DFT results

## WMoSe2Te2 [P3m1]
rev-vdW-DF2 results
lattice constant a: 3.418 angstrom
c: 13.60 angstrom
ρ: 8.364 g/cm^3
mean nearest-neighbour (NN) spacing: 2.613 angstrom

## B3CrMo3 [Cmcm]
PBE results
lattice constant a: 3.107 angstrom
b lattice parameter: 8.618 angstrom
c: 11.05 angstrom

## GeIn8O16Si [P-1], at p = 4 GPa
PBEsol results
lattice constant a: 6.336 angstrom
b lattice parameter: 6.508 angstrom
c: 8.288 angstrom
ρ: 6.516 g/cm^3
mean nearest-neighbour (NN) spacing: 1.965 angstrom
min. O–1NN distance: 1.743 angstrom

## Ag4CoO3 [Cc]
PBE+U results
lattice constant a: 10.92 angstrom
b lattice parameter: 5.757 angstrom
c: 8.514 angstrom
lattice parameter β (conventional cell): 115.9 °

## Ge2SnTe3 [C2/m]
PBE results
lattice constant a: 22.57 angstrom
b lattice parameter: 4.341 angstrom
c: 7.543 angstrom
ρ: 6.163 g/cm^3
mean nearest-neighbour (NN) spacing: 3.026 angstrom
lattice parameter β (conventional cell): 109.4 °

## AgAl3Cu3Pt5 [P2/m], -1% (100) biaxial strain
PBEsol results
lattice constant a: 5.611 angstrom
b lattice parameter: 3.527 angstrom
c: 8.658 angstrom
ρ: 13.73 g/cm^3
mean nearest-neighbour (NN) spacing: 2.607 angstrom
min. Ag–1NN distance: 2.611 angstrom

## wurtzite AlN [P63mc], +1.2% uniaxial strain along [11-20]
PBE results
lattice constant a: 3.130 angstrom
c: 5.005 angstrom
ρ: 3.182 g/cm^3
mean nearest-neighbour (NN) spacing: 1.903 angstrom
min. N–1NN distance: 1.903 angstrom
largest N–ligand distance in the first coordination shell: 1.915 angstrom
observed: unstrained AlN (P63mc): a = 3.112, c = 4.982 Å (300 K); unstrained AlN (hexagonal, P63mc): density 3.26 g/cm³ (theoretical)

## Ge2Ni [Cmce], -2% (001) biaxial strain
r2SCAN results
lattice constant a: 10.62 angstrom
b lattice parameter: 5.621 angstrom
c: 5.807 angstrom
ρ: 7.819 g/cm^3
mean nearest-neighbour (NN) spacing: 2.464 angstrom
min. Ge–1NN distance: 2.455 angstrom
observed: Ge2Ni (Cmce): a = 10.83, b = 5.763, c = 5.762 Å (on the paper's own axes)

## Nd2Zn3Tl3 [Pmmm], -0.8% biaxial strain in the (010) plane
PBE results
lattice constant a: 4.481 angstrom
b lattice parameter: 4.754 angstrom
c: 9.314 angstrom
ρ: 9.187 g/cm^3
mean nearest-neighbour (NN) spacing: 3.201 angstrom
min. Zn–1NN distance: 3.177 angstrom

## LuO8Ta2Y [P2], +1.2% (010) biaxial strain
r2SCAN results
lattice constant a: 5.155 angstrom
b lattice parameter: 5.379 angstrom
c: 5.345 angstrom
ρ: 8.496 g/cm^3
mean nearest-neighbour (NN) spacing: 1.984 angstrom
min. Ta–1NN distance: 1.876 angstrom

## BGaK2O4 [F-43m], at p = 5 GPa
r2SCAN results
lattice constant a: 7.453 angstrom
ρ: 3.573 g/cm^3
mean nearest-neighbour (NN) spacing: 1.904 angstrom
min. O–1NN distance: 1.453 angstrom
largest O–ligand distance in the first coordination shell: 1.453 angstrom
relative volume variation: -3.685 %

## K2NbO6V [P4/mmm], at p = 10 GPa
PBEsol results
lattice constant a: 3.844 angstrom
c: 7.626 angstrom
ρ: 4.687 g/cm^3
mean nearest-neighbour (NN) spacing: 2.042 angstrom
avg. NN distance at the V site (6 neighbors): 1.893 angstrom

## Nb2TiVSe8 [C2/m], -0.75% biaxial strain in the (001) plane
PBEsol results
lattice constant a: 11.11 angstrom
b lattice parameter: 6.774 angstrom
c: 6.431 angstrom
ρ: 6.286 g/cm^3
mean nearest-neighbour (NN) spacing: 2.502 angstrom
min. Se–1NN distance: 2.466 angstrom

## Ga4AlAsPSb3 [Cm], -1.5% uniaxial strain along [001]
PBE results
lattice constant a: 13.96 angstrom
b lattice parameter: 4.241 angstrom
c: 10.20 angstrom
ρ: 4.889 g/cm^3
mean nearest-neighbour (NN) spacing: 2.524 angstrom
min. As–1NN distance: 2.508 angstrom

## Cd6SeTe5 [P31m]
PBE results
lattice constant a: 8.011 angstrom
c: 7.585 angstrom
ρ: 5.482 g/cm^3
mean nearest-neighbour (NN) spacing: 2.793 angstrom
min. Se–1NN distance: 2.703 angstrom
largest Se–ligand distance in the first coordination shell: 2.711 angstrom

## Ni3Pd [Fm-3m]
PBEsol results
lattice constant a: 5.718 angstrom
ρ: 10.04 g/cm^3
mean nearest-neighbour (NN) spacing: 2.476 angstrom
min. Ni–1NN distance: 2.476 angstrom
largest Ni–ligand distance in the first coordination shell: 2.476 angstrom

## NbS8W3 [P-6m2]
PBE+D3(BJ) results
lattice constant a: 3.188 angstrom
c: 24.08 angstrom
ρ: 7.058 g/cm^3
mean nearest-neighbour (NN) spacing: 2.421 angstrom
min. Nb–1NN distance: 2.442 angstrom
largest Nb–ligand distance in the first coordination shell: 2.442 angstrom

## NiAs-type AlP [P63/mmc], -0.5% (0001) biaxial strain
PBEsol results
lattice constant a: 3.552 angstrom
c: 5.772 angstrom
ρ: 3.051 g/cm^3
mean nearest-neighbour (NN) spacing: 2.508 angstrom
min. P–1NN distance: 2.508 angstrom
largest P–ligand distance in the first coordination shell: 2.508 angstrom
observed: unstrained AlP (cubic, F-43m): density 2.4 g/cm³ (300 K)

## Al3Ga5N8 [Cm], -2.4% (001) biaxial strain
PBE results
lattice constant a: 10.76 angstrom
b lattice parameter: 6.215 angstrom
c: 5.226 angstrom
ρ: 5.149 g/cm^3
mean nearest-neighbour (NN) spacing: 1.895 angstrom
min. N–1NN distance: 1.872 angstrom

## Ge3Se4Sn [C2/m], +0.5% (001) biaxial strain
r2SCAN results
lattice constant a: 13.47 angstrom
b lattice parameter: 4.055 angstrom
c: 7.060 angstrom
ρ: 5.711 g/cm^3
mean nearest-neighbour (NN) spacing: 2.752 angstrom
min. Sn–1NN distance: 2.957 angstrom

## CPbSnTi [Pmm2], at p = 3 GPa
PBE+D3(BJ) results
lattice constant a: 3.426 angstrom
b lattice parameter: 3.471 angstrom
c: 7.015 angstrom
ρ: 7.680 g/cm^3
mean nearest-neighbour (NN) spacing: 2.247 angstrom
min. Sn–1NN distance: 2.131 angstrom

## rock salt LaO
PBEsol results
lattice constant a: 5.099 angstrom
ρ: 7.759 g/cm^3
mean nearest-neighbour (NN) spacing: 2.550 angstrom
observed: a = 5.145 Å (polycrystal, 295 K, synchrotron powder XRD)

## K2Be2AsSb [P-6m2]
PBEsol results
lattice constant a: 4.044 angstrom
c: 10.49 angstrom
ρ: 3.272 g/cm^3
mean nearest-neighbour (NN) spacing: 2.708 angstrom

## OSn [Cmc21], at p = 4 GPa
rev-vdW-DF2 results
lattice constant a: 4.619 angstrom
b lattice parameter: 4.832 angstrom
c: 11.49 angstrom
ρ: 6.978 g/cm^3
mean nearest-neighbour (NN) spacing: 2.151 angstrom
min. O–1NN distance: 2.151 angstrom
observed: OSn (Cmc21): a = 5, b = 5.72, c = 11.12 Å (diffraction, on the paper's own axes); OSn (P4/nmm) at ambient pressure: density 6.45 g/cm³ (given as specific gravity)

## 2H-I2Pb, +3% (0001) biaxial strain
rev-vdW-DF2 results
lattice constant a: 4.709 angstrom
c: 6.808 angstrom
ρ: 5.856 g/cm^3
mean nearest-neighbour (NN) spacing: 3.271 angstrom
min. I–1NN distance: 3.271 angstrom
largest I–ligand distance in the first coordination shell: 3.271 angstrom
observed: unstrained I2Pb (CdI2 type (C6), P-3m1): a = 4.59 Å; unstrained I2Pb (P-3m1): density 6.2 g/cm³ (300 K)

## Ti5NbN6 [C2/m], +1.5% biaxial strain in the (001) plane
PBEsol results
lattice constant a: 10.09 angstrom
b lattice parameter: 3.040 angstrom
c: 8.452 angstrom
ρ: 5.936 g/cm^3
mean nearest-neighbour (NN) spacing: 2.100 angstrom
min. Nb–1NN distance: 2.157 angstrom

## Fe3O8SmSr2 [P4/mmm]
PBE+U results
lattice constant a: 3.914 angstrom
c: 11.93 angstrom

## alpha-Al2O3 [R-3c], at p = 10 GPa
PBE results
lattice constant a: 4.747 angstrom
c: 12.94 angstrom
ρ: 4.025 g/cm^3
mean nearest-neighbour (NN) spacing: 1.849 angstrom
avg. NN distance at the Al site (6 neighbors): 1.907 angstrom
observed: Al2O3 (corundum, R-3c) at ambient pressure: density 4 g/cm³ (298 K); Al2O3 (sapphire, R-3c) at ambient pressure: a = 4.758, c = 12.991 Å (298 K)

## FePtSi [Fdd2]
PBE results
lattice constant a: 9.481 angstrom
b lattice parameter: 9.911 angstrom
c: 7.443 angstrom

## AlIn5N6 [P3m1], +0.75% (0001) biaxial strain
PBE results
lattice constant a: 3.523 angstrom
c: 16.99 angstrom
ρ: 6.227 g/cm^3
mean nearest-neighbour (NN) spacing: 2.111 angstrom
min. Al–1NN distance: 1.884 angstrom
largest Al–ligand distance in the first coordination shell: 2.094 angstrom

## Fe2CoNi [P4/mmm], +0.5% biaxial strain in the (001) plane
LDA results
lattice constant a: 2.426 angstrom
c: 6.853 angstrom
ρ: 9.444 g/cm^3
mean nearest-neighbour (NN) spacing: 2.406 angstrom
min. Co–1NN distance: 2.400 angstrom
largest Co–ligand distance in the first coordination shell: 2.426 angstrom

## LaNbO8TaY [P2], -0.75% (001) biaxial strain
PBEsol results
lattice constant a: 5.149 angstrom
b lattice parameter: 5.506 angstrom
c: 5.404 angstrom
ρ: 6.870 g/cm^3
mean nearest-neighbour (NN) spacing: 1.984 angstrom
min. La–1NN distance: 2.392 angstrom